Computed values

| Crystal | Symmetry | lab value | Functional | Remark | Result |
|---|---|---|---|---|---|
| Pd5SbP | P4/mmm | - | BEEF-vdW | - | cell volume per atom 16.5 Å³/atom |
| Ge, doped with 10^20.45 cm⁻³ Ga, grown at 450 °C | - | - | VASP (PBEsol with hybrid band edges) | in holes, at the solubility limit | log10 of the doping limit in cm⁻³ 20.19 |
| rhombohedral BiAlO3 | R3c | - | r2SCAN+D4 | - | electron DOS mass 0.82 m_0; minimum energy separation to the next conduction band for states near the CBM 1.89 eV; electron effective mass in the lightest direction 0.38 m_0; m*_e along the heaviest axis 0.40 m_0; interband spacing to the next-higher band at the electron band edge 2.00 eV; DOS effective mass m_d* for holes 7.74 m_0 |
| cubic boron monoarsenide | - | volume = 13.63 Å³/atom (diffraction) | DFT-r2SCAN | - | cell volume per atom 13.7 Å³/atom |